Boltzmann equation in PET-MAD, on a structure that the potential relaxed and DFT didn't run on TlAsS2 (space group #9), temperature: 300 finished: coherence fraction κ_C/κ_L at 300 K (MLIP, BTE) = 21.68 %, 4ph share of the total scattering rate of heat-carrying phonons at 300 K (phonon BTE with an ML potential) = 19.3 %, thermal-conductivity-weighted median phonon mean free path at 300 K from the BTE with a machine-learning interatomic potential = 5.1 nm, lattice thermal conductivity along the a axis at 300 K from the Boltzmann transport equation with a machine learning interatomic potential = 0.51 W m⁻¹ K⁻¹, BTE-calculated LTC along the b axis at 300 K using a machine-learning force field (MLFF) = 0.24 W m⁻¹ K⁻¹, phonon thermal conductivity along the c axis at 300 K from the BTE with an ML potential = 0.79 W m⁻¹ K⁻¹; vs measured: TlAsS2 (P21/c): thermal conductivity 0.95 W/(m K) (300 K)
r2SCAN+rVV10 run on rucklidgeite (PbBi2Te4), temperature: 300 finished: phonon thermal conductivity along the c axis at 300 K from r2SCAN Boltzmann transport calculations = 0.73 W m⁻¹ K⁻¹
Boltzmann equation in PET-MAD, on a structure that the potential relaxed and DFT didn't run on SrPt2S3 (space group #115), temperature: 300 finished: coherence fraction κ_C/κ_L at 300 K (MLIP, BTE) = 1.14 %, 4ph share of the total scattering rate of heat-carrying phonons at 300 K (phonon BTE with an ML potential) = 8.8 %, thermal-conductivity-weighted median phonon mean free path at 300 K from the BTE with a machine-learning interatomic potential = 43.0 nm, lattice thermal conductivity along the a axis at 300 K from the Boltzmann transport equation with a machine learning interatomic potential = 8.34 W m⁻¹ K⁻¹, BTE-calculated LTC along the b axis at 300 K using a machine-learning force field (MLFF) = 8.34 W m⁻¹ K⁻¹, phonon thermal conductivity along the c axis at 300 K from the BTE with an ML potential = 3.61 W m⁻¹ K⁻¹
DFT-r2SCAN run on Ca3MgS4(110) surface (space group #123) finished: ionisation energy = 5.11 eV
r2SCAN+rVV10 run on BiInO2 (space group #166) finished: crystal density = 8.89 g/cm³, energy relative to competing phases = 60 meV per atom, cohesive energy = 4.14 eV atom⁻¹, D(E_F) = 0.13 per eV per atom
DFT-HSE06 run on BePO2N (space group #9) finished: calculated band gap = 6.96 eV
DFT-PBEsol run on Y2Zn15Al2 (space group #166) finished: electron-phonon resistivity at 300 K = 15.7 μΩ-cm
phonons at Γ and the response to a field (r2SCAN+rVV10) run on LaY3Rh3PtSbTe3 (space group #160), temperature: 600, bands: hse06, carriers: holes, doping: 19 finished: zero-frequency dielectric constant ε(0) given to AMSET = 20.8, effective PO phonon energy ħω_PO = 21 meV
DFT-r2SCAN run on HfAu2 (space group P6222) finished: formation energy from the elements = -0.58 eV atom⁻¹
r2SCAN+rVV10 run on Sn8Si4TeSe5S10 (space group #1) finished: incompressibility = 21 GPa
PBEsol, with the gap widened to HSE06's run on BSb (space group F-43m), carriers: electrons finished: ε_∞ (scissor-corrected to the HSE06 gap) = 10.2, static dielectric constant ε_0 with a scissor correction to the HSE06 gap = 10.8
DD-r2SCANH run on AlOF (space group #31) finished: lowest direct band-to-band transition energy minus band gap in DD-r2SCANH = 0.00 eV